Calculated properties

Task: estimate the HSE06 result for NbYS4 (#13).
Answer: calculated bandgap 1.5 eV

Task: estimate the HSE06 result for Zn2BeCdO4 (#121).
Answer: calculated bandgap 2.7 eV

Q: What does PBEsol give for Mg2CaSb2 (#164) (+1% uniaxial strain along [11-20])?
A: The calculated bandgap is 0.6 eV.

Task: estimate the r2SCAN result for ordered In0.6Ga0.2Al0.2As (#8).
Answer: calculated bandgap 0.6 eV

Q: What does N12-SX give for PtTe (#166) (+2.4% uniaxial strain along [1-100])?
A: The calculated bandgap is 0.0 eV.
Measurements on unstrained PtTe (R-3m) find a band gap of 0 eV (a metal, no gap).

Task: estimate the HSE06 result for RbAg3Se2 (P-3m1) (on the lattice of CsAg3Se2).
Answer: calculated bandgap 2.7 eV

Task: estimate the SCAN result for L12 AgPt3 (+0.8% biaxial strain in the (001) plane).
Answer: calculated bandgap 0.0 eV

Task: estimate the r2SCAN result for Hg4Se3Te (P3m1).
Answer: calculated bandgap 0.0 eV